Computed values

Formula & Space group & System & Method & Remark & Highest-frequency Γ mode without LO–TO splitting [1/cm] & measured \\
\hline
AgHSe & Aem2 & - & rVV10 & without LO-TO splitting & 2221 & - \\
Ta2CrRh9 & P-3m1 & - & DFT (PBEsol) & without LO-TO splitting & 263 & - \\
Ruddlesden-Popper strontium orthotitanate & - & - & DFT (PBEsol) & without LO-TO splitting & 558 & highest zone-centre phonon = 578 cm⁻¹ (powder, Raman) \\
orthorhombic Co$_4$AlIn$_2$Ge & Pmmm, orthorhombic & +1.5% isotropic strain within the (001) plane & DFT (PBEsol) & without LO-TO splitting & 281 & - \\
tetragonal Ti$_4$CoSi & I422, tetragonal & - & MACE-MPA-0 (machine-learned potential) & without LO-TO splitting & 342 & - \\
rhombohedral ordered GeS$_{0.25}$Se$_{0.25}$Te$_{0.5}$ & R3m, rhombohedral & under 1.5 GPa pressure & DFT (PBEsol) & without LO-TO splitting & 227 & - \\
trigonal AsSeI & P3m1, trigonal & - & r2SCAN+D3(BJ) & without LO-TO splitting & 240 & - \\
rock-salt PbSe & Fm-3m & - & DFT (PBEsol) & without LO-TO splitting & 54 & zone-centre TO phonon = 44 cm⁻¹ (NaCl type, 77 K) \\
rhombohedral Ba$_2$CoGa & R3m, rhombohedral & uniaxial strain ε = -0.5% along [11$\bar{2}$0] & PET-OMat-S (machine-learned potential) & without LO-TO splitting & 180 & - \\
trigonal ordered Cd$_{0.75}$Hg$_{0.25}$S$_{0.5}$Te$_{0.5}$ & P3m1, trigonal & +2% [0001] uniaxial strain, lateral dimensions fixed & MACE-MPA-0 (machine-learned potential) & without LO-TO splitting & 238 & - \\
rhombohedral ordered In$_{0.2}$Ga$_{0.8}$P$_{0.4}$As$_{0.6}$ & R3m, rhombohedral & under 1 GPa pressure & r2SCAN meta-GGA & without LO-TO splitting & 380 & - \\
AlB2-type ScB2 & P6/mmm & - & HSE03 & without LO-TO splitting & 822 & - \\
monoclinic CsRbCdMg$_2$O$_4$ & Cm, monoclinic & - & DFT (PBEsol) & without LO-TO splitting & 550 & - \\
monoclinic Na$_2$YBiTe$_3$Se & Pm, monoclinic & (010) biaxial strain, ε$_∥$ = +2%, ε$_⊥$ = 0 & r2SCAN meta-GGA & without LO-TO splitting & 179 & - \\
cubic ordered Cs$_{0.5}$Rb$_{0.5}$VAs$_2$ & F$\bar{4}$3m, cubic & - & DFT (PBEsol) & without LO-TO splitting & 359 & - \\
CdLuAlSe3Te & P1 & - & DFT (PBEsol) & without LO-TO splitting & 359 & - \\